Computed values

[revPBE0] Ag2CdGeS4 in Pna2_1, No. 33, Zn_{Cd}, 1 out of 4: calculated largest energy gap near the Fermi level = 2.840 eV, calculated HOMO-LUMO gap = 2.840 eV [measured: undoped Ag2CdGeS4 (Pna21): band gap = 2.32 eV (UV/vis/NIR diffuse reflectance)]
[GGA-PBEsol] SrGeSe3 in C2/m, neutral Sr vacancy, 30-atom cell (remark: doubtful: the moment doesn't fit the electron count, so bands are partly filled on this k-mesh): calculated largest energy gap near the Fermi level = 0.949 eV, calculated HOMO-LUMO gap = 0.000 eV
[WC] AlBN2 in P-4m2, neutral Al vacancy, 32-atom cell (remark: doubtful): calculated largest energy gap near the Fermi level = 2.300 eV
[LDA] LiNbO2 in P63/mmc: calculated largest energy gap near the Fermi level = 1.609 eV, calculated HOMO-LUMO gap = 1.609 eV
[HSE06] Al7P3As4 in P1, No. 1, S_{As} (site 4 of 4), 1 out of 8: calculated largest energy gap near the Fermi level = 1.984 eV, calculated HOMO-LUMO gap = 0.000 eV
[r2SCAN0] MgSn3Zn2O6 in Pmm2, No. 25, neutral Mg_{i}, calculated in a cell of 24 atoms: calculated largest energy gap near the Fermi level = 1.242 eV, calculated HOMO-LUMO gap = 1.242 eV
[HSE06] Y3GaS6 in Cmc21, Pb substituting for Ga, 1 in 4: calculated largest energy gap near the Fermi level = 1.325 eV, calculated HOMO-LUMO gap = 0.738 eV, total spin magnetic moment of the cell = 1 μ_B, largest on-site spin moment = 0.267 μ_B [measured: undoped Y3GaS6 (Cmc21): band gap = 2.88 eV (powder, optical absorption edge)]
[rev-vdW-DF2] Re2STe3 in P-1, No. 2, P_{S}, 1 out of 6: calculated largest energy gap near the Fermi level = 0.280 eV, calculated HOMO-LUMO gap = 0.000 eV